| crystal | space group | case | measured | method | remark | result |
|---|---|---|---|---|---|---|
| N$_4$WZn$_3$ | Pmn2$_1$ | under biaxial strain of -3.6% in the (100) plane | - | GGA-PBEsol | - | longest distance from W to its first shell of neighbours 1.883 Å; strain normal to the (100) plane 3.667 % |
| Ga$_2$In$_2$SeTe$_3$ | Pmm2 | applied [001]–[100] shear of +3% | - | r²SCAN | - | density of states within about 0.2 eV of the Fermi level 0.399 states/eV per atom; energy relative to the unstrained cell 1.373 meV/atom; shear stress 0.516 GPa |
| B$_2$C$_2$MnNi$_3$ | P-6m2 | - | - | GGA-PBEsol | doubtful: it includes the strain energy of another functional's geometry | formation energy 0.2 eV per atom |
| Ag$_5$Br$_2$N | R-3m | - | - | MACE-MPA-0 (machine-learned potential) | - | formation energy 0.2 eV per atom |
| Mn3Ni3AsP2 | P-62m | - | - | GGA-PBE | not the ground state | volume 12 Å³ per atom |
| GaN (gallium nitride) | - | 2D sheet | - | GGA-PBE | - | electron affinity 3.1 eV |
| B$_2$InP$_3$ | R3 | under biaxial strain of -1% in the (11-20) plane | - | GGA-PBE | doubtful | mean electron effective mass 0.37 electron masses |
| SbIn | Pm-3m | on the lattice of RhIn | unstrained SbIn (zincblende, F-43m): Young's modulus = 61.9 GPa (isotropic polycrystal average) | GGA-PBE | - | density of states within about 0.2 eV of the Fermi level 0.402 states/eV per atom; mean Fermi velocity 16.25 10⁵ m/s; Young's modulus (Hill average) 139.4 GPa; elastic constant C11 349.8 GPa; elastic constant C12 328.2 GPa; elastic constant C44 115.9 GPa |
| Mo$_3$Ru$_4$ | R-3m | - | - | GGA-PBEsol | - | volume 14 Å³ per atom |
| hexagonal cadmium sulfide | - | under biaxial strain of -0.75% in the (0001) plane | - | GGA-PBE | - | energy relative to the unstrained cell 0.826 meV/atom; mean in-plane stress, positive in tension -0.678 GPa |
| Co$_6$NbTi | P4/mmm | - | - | PET-OMat-S (machine-learned potential) | - | volume 12 Å³ per atom |
| AgCl$_8$CuSc$_2$ | P-4 | - | - | SevenNet-l3i5 (machine-learned potential) | - | lowest optical phonon at the zone centre (negative if imaginary) 26.16 cm⁻¹ |
| AsMg$_3$P | Cmme | under biaxial strain of -3% in the (100) plane | - | GGA-PBE | - | energy relative to the unstrained cell 16.29 meV/atom; mean in-plane stress, positive in tension -3.956 GPa |
| FeO$_6$SnSr$_2$ | Fm-3m | - | - | AM05 | - | density of states within about 0.2 eV of the Fermi level 0.256 states/eV per atom; spin polarisation near the Fermi level 9.89 %; largest spin moment on one atom 3.004 μB |
| CN$_3$Ti$_3$W | P3m1 | under uniaxial strain of +1.5% in the [11-20] direction | - | CHGNet 0.3.0 (machine-learned potential) | - | volume 10 Å³ per atom |
| GeO$_4$Sn | Cmmm | - | - | LDA | - | calculated smallest direct gap 1.268 eV |
| Sb (antimony) | Pm-3m | - | volume = 31.55 Å³/atom (diffraction) | LDA | - | volume 28 Å³ per atom |
| Pb$_2$S$_2$SnTe | I4mm | - | - | GGA-PBE | - | formation energy -0.4 eV per atom |
| BCaNaO$_3$ | C2/c | - | - | HSE06@PBE | - | calculated smallest direct gap 5.062 eV |
| Al$_2$BiLuO$_6$ | Fm-3m | at a pressure of 3 GPa | - | r²SCAN | - | volume 10 Å³ per atom |
| As4S4TeSe | Imm2 | +3% uniaxial strain along [100], other dimensions held | - | HSE06@PBE | - | calculated smallest direct gap 2.274 eV |
| AgNi$_2$Sn | Fm-3m | under uniaxial strain of +3% in the [111] direction | - | GGA-PBEsol | - | volume 14 Å³ per atom |
| tetragonal WO3 | P4/ncc | - | volume = 13.74 Å³/atom (diffraction) | GGA-PBE | - | volume 14 Å³ per atom |
| L1₁-ordered CuPt | - | under biaxial strain of +1% in the (0001) plane | - | GGA-PBEsol | - | volume 14 Å³ per atom |
| PbHf3Se8 | Cmmm | +1.5% uniaxial strain along [010], other dimensions held | - | GGA-PBEsol | doubtful | density of states within about 0.4 eV of the Fermi level 0.441 states/eV per atom |
| Mo$_3$S$_8$W | Pmm2 | - | - | GW (G0W0@PBE) | - | calculated band gap 1.3 eV |
| CdZn2Se3 | Cc | - | - | PET-MAD-S 1.6 (machine-learned potential) | - | formation energy -0.8 eV per atom |
| BaSrTi$_2$O$_6$ (BST50) | P4/mmm | - | BaSrTi2O6 (alloy, Pm-3m): smallest direct gap = 3.96 eV (film, optical transmittance) | AM05 | - | calculated smallest direct gap 1.982 eV |
| Ca$_4$MoNi$_6$O$_{16}$ | Fmm2 | - | - | PBE+U | - | volume 17 Å³ per atom |
| BiFe$_2$LaO$_6$ | R32 | - | - | MACE-MPA-0 (machine-learned potential) | without LO-TO splitting | highest zone-center phonon frequency 479 cm⁻¹ |
| BiInO$_3$ (bismuth indate) | R32 | applied [1-100]–[11-20] shear of +2.25% | - | GGA-PBEsol | - | mean distance to the nearest neighbour 2.220 Å; shortest distance from Bi to its first shell of neighbours 2.284 Å; longest distance from Bi to its first shell of neighbours 2.480 Å |
| Cu$_3$Ge$_3$O$_8$Zn$_2$ | P4mm | - | - | LDA | doubtful: it relaxed to a cell whose proportions differ from the given one's by over 8% | net magnetic moment 0.0 μB per atom |